Computed values

Crystal & Space group & Case & Method & Remark & Result & experiment \\
\hline
Ag$_{6}$I$_{2}$STe & C2, No. 5 & - & GGA-PBE & - & lattice constant a 7.143 Å; lattice constant b 7.372 Å; lattice constant c 10.21 Å; density 6.553 g/cm³; mean distance to the nearest neighbour 2.688 Å; β of the conventional cell 91.42 ° & - \\
ordered Mg$_{0.5}$Zn$_{0.5}$F$_{2}$ & I4$_{1}$/amd, No. 141 & - & HSE06@PBE & - & calculated smallest direct gap 6.621 eV & - \\
BaTiS3 & R3m & - & LDA & - & lowest optical phonon at the zone centre (negative if imaginary) 64.31 cm⁻¹ & - \\
Au$_{2}$Na & Fd$\bar{3}$m, No. 227 & - & PET-MAD-S 1.6 (machine-learned potential) & - & volume 20.3 Å³ per atom & volume 20.16 Å³/atom (diffraction) \\
ordered Zr$_{0.5}$Ti$_{0.5}$O$_{2}$ & P$\bar{4}$m2, No. 115 & at 3 GPa & GGA-PBEsol & - & lattice constant a 3.469 Å; lattice constant c 5.103 Å; density 5.491 g/cm³; mean distance to the nearest neighbour 1.984 Å; shortest distance from Zr to its first shell of neighbours 2.013 Å; longest distance from Zr to its first shell of neighbours 2.013 Å & Zr0.5Ti0.5O2 (orthorhombic, Pbcn) at ambient pressure: density 5.15 g/cm³ (theoretical density from unit cell) \\
W2S3Se & - & sheet, -0.5% uniaxial strain in its plane, at right angles to a shortest lattice vector & HSE & doubtful & ionization potential 5.70 eV & - \\
AgBr$_{6}$Rb$_{2}$Sc & Fm$\bar{3}$m, No. 225 & +1.5% biaxial strain in the (111) plane & GGA-PBE & doubtful & hole mass (harmonic mean over directions) 0.699 m_e & - \\
Te-I & - & +1% biaxial strain in the (0001) plane & PET-OMat-S (machine-learned potential) & - & energy relative to the unstrained cell 0.490 meV/atom; mean in-plane stress, positive in tension 0.177 GPa & - \\
Al5N3As2 & I-4m2 & - & PET-OMat-S (machine-learned potential) & - & lowest optical phonon at the zone centre (negative if imaginary) 78.41 cm⁻¹ & - \\
ZnTe & F-43m & - & GGA-PBE & - & bulk modulus 44 GPa & bulk modulus 51 GPa \\
CGeSi$_{2}$ & P3m1, No. 156 & - & RPBE & - & density of states within about 0.4 eV of the Fermi level 0.171 states/eV per atom & - \\
TaNbO5 & I4mm & - & HSE06@PBE & - & calculated band gap 3.15 eV & - \\
AlGa$_{2}$O$_{6}$Sc & R3, No. 146 & - & SevenNet-l3i5+D3(BJ) (machine-learned potential) & - & shear modulus (Hill average) 89.51 GPa; Young's modulus (Hill average) 233.6 GPa; elastic constant C11 354.9 GPa; elastic constant C12 170.1 GPa; elastic constant C13 117.2 GPa; elastic constant C33 297.9 GPa & - \\
Ge2Si & Imm2 & at 8 GPa & GW (G0W0 from PBEsol) & - & calculated band gap 0.82 eV & - \\
Br$_{6}$GdNa$_{3}$ & R3, No. 146 & +0.75% uniaxial strain along [0001] & HSEsol & - & net magnetic moment 0.70 μB per atom & - \\
Cu$_{2}$H$_{2}$Pd & I4/mmm, No. 139 & - & SevenNet-0 (machine-learned potential) & without LO-TO splitting & highest zone-center phonon frequency 1517 cm⁻¹ & - \\
MgCd3S2Se2 & Cm & -3% biaxial strain in the (001) plane, other dimensions held & HSE06@PBE & - & calculated smallest direct gap 2.029 eV & - \\
Ca$_{2}$HN & P$\bar{6}$m2, No. 187 & at 6 GPa & HSE06@PBE & - & calculated smallest direct gap 2.641 eV & - \\
Ba$_{2}$O$_{6}$TaTi & P4/mmm, No. 123 & +1.12% shear strain between [100] and [001] & SevenNet-0 (machine-learned potential) & without LO-TO splitting & highest zone-center phonon frequency 473 cm⁻¹ & - \\
Se$_{6}$TiZr$_{2}$ & - & sheet & HSE & doubtful: the step to a band edge, which was taken from another method's bands, may not hold here & calculated band gap 0.55 eV & - \\
BrSbZn$_{2}$ & R$\bar{3}$m, No. 166 & - & GGA-PBE & - & calculated band gap 0.00 eV & - \\
CoO$_{4}$P & P3$_{1}$21, No. 152 & - & GGA-PBE & - & volume 14.5 Å³ per atom & - \\
Al$_{4}$NiPt$_{3}$ & R3, No. 146 & - & r²SCAN & - & volume 14.0 Å³ per atom & - \\
Li$_{2}$NbO$_{6}$Ta & Pmm2, No. 25 & - & GGA-PBE & - & bulk modulus 119 GPa & - \\